Simulation summary

r²SCAN predicts that NbRu (space group P4/mmm) (remark: has imaginary modes; without LO-TO splitting) has a highest zone-center phonon of 147 cm⁻¹. r2SCAN+rVV10 gives ZnIn2TeS3 (space group P2/m) (remark: without LO-TO splitting) a highest zone-center phonon of 355 cm⁻¹. r²SCAN gives triclinic CuIrF<sub>6</sub> (space group P-1) (remark: without LO-TO splitting) a highest zone-center phonon of 583 cm⁻¹. r2SCAN+U gives monoclinic MnPtAsO<sub>6</sub> (space group C2/c) (remark: without LO-TO splitting) a highest zone-center phonon of 681 cm⁻¹. r2SCAN+rVV10 predicts that monoclinic Dy(OH)<sub>2</sub>Cl (space group P2<sub>1</sub>/m) (remark: without LO-TO splitting) has a highest zone-center phonon of 3714 cm⁻¹. r²SCAN gives tetragonal BiAlRuO<sub>6</sub> (space group P4<sub>2</sub>nm) (remark: without LO-TO splitting) a highest zone-center phonon of 747 cm⁻¹. r²SCAN predicts that RbAg3Cd(CN)6 (space group P312) (remark: without LO-TO splitting) has a highest zone-center phonon of 2225 cm⁻¹. r²SCAN gives orthorhombic PtF<sub>4</sub> (space group Fdd2) (remark: without LO-TO splitting) a highest zone-center phonon of 670 cm⁻¹. As measured, Ge2Sb2Te5 (alloy, P-3m1) has a highest zone-centre phonon of 173.4 cm⁻¹ (Raman scattering at 633 nm). r2SCAN+rVV10 predicts that trigonal Ge<sub>2</sub>Sb<sub>2</sub>Te<sub>5</sub> (remark: without LO-TO splitting) has a highest zone-center phonon of 190 cm⁻¹. r2SCAN+U gives triclinic NiGeO<sub>2</sub> (space group P1) (remark: without LO-TO splitting) a highest zone-center phonon of 763 cm⁻¹. r²SCAN predicts that Sr2DyNbO6 (space group P21/c) (remark: without LO-TO splitting) has a highest zone-center phonon of 784 cm⁻¹. r²SCAN predicts that La3AgSiS7 (space group P63) (remark: without LO-TO splitting) has a highest zone-center phonon of 546 cm⁻¹.